DFT results

ordered W0.5Mo0.5Te2 (space group P-6m2), neutral V_Mo center, -1.5% biaxial (0001) strain, 24-atom supercell, elemental reference states by PET-OMAD-S (machine-learned potential) (remark: doubtful: it includes the strain energy of another functional's geometry) => energy of formation 2.67 eV
(010) ordered Zr0.5Ti0.5Si surface (space group Pmc2_1), t_film = 5.1 Å by DFT-PBEsol => work function φ 3.98 eV
In5P3As2 (space group R3m) by DFT-PBEsol => frequency of the lowest Γ-point optical mode (negative values denote imaginary frequencies) 32.23 1/cm
ordered In0.5Ga0.5S0.25Se0.75 (space group Cm), sheet, 1 ML by HSE06@PBE => computed minimum direct band gap 2.602 eV
ThGa2 (space group P6/mmm), under -0.75% of biaxial strain in the (0001) plane by DFT-PBEsol => unit-cell parameter a 4.188 Å, unit-cell edge length c 4.222 Å; vs experiment: unstrained ThGa2 (P6/mmm): a = 4.249, c = 4.253 Å (diffraction)
ordered Al0.25In0.25Ga0.5P0.75As0.25 (space group Pm) by DFT (r2SCAN) => computed bandgap energy 1.36 eV
ZrS3, sheet by DFT-PBE => E_vac − E_VBM 5.94 eV
(010) CoNiAl5 surface (space group Cm), t_film = 4.2 Å by DFT-PBEsol => γ_surf 1.53 J/m^2
(100) NbP2 surface (space group C2/m), t_film = 3.9 Å by DFT-PBEsol => γ_surf 2.32 J/m^2
Ag3PS4 (space group Pmn21), (100) surface, 7.5 Å film by MACE-MPA-0 (machine-learned potential) => γ_surf 0.23 J/m^2
(010) Li2Ga surface (space group Cmcm), t_film = 4.7 Å by PBEsol+D3(BJ) => γ_surf 1.49 J/m^2
AgCdSb3 (space group I4mm), sheet, 3 layers by r²SCAN+SOC => DOS near EF (about ±0.2 eV) 0.394 states/eV per atom
ordered SbCl1.5I1.5 (space group P31m), sheet, 1 ML by DFT (LDA) (remark: doubtful) => E_vac − E_VBM 6.95 eV
MnReGe2 (space group P2_1) by DFT (r2SCAN) => DOS near EF (about ±0.2 eV) 0.523 states/eV per atom, near-EF spin polarization 1.87 %, maximum local spin moment 2.980 μB
ScZrTiTaO8 (space group I-4) by DFT-PBE => volumetric mass density 6.284 g/cc, mean distance to the closest neighbouring atom 1.985 Å, unit-cell parameter a 5.023 Å, unit-cell edge length c 10.33 Å, average nearest-neighbor distance around Ti (CN = 4) 1.860 Å, average nearest-neighbor distance around Zr (CN = 4) 2.073 Å
CoZnO3 (space group R-3) by SCAN => maximum local spin moment 0.517 μB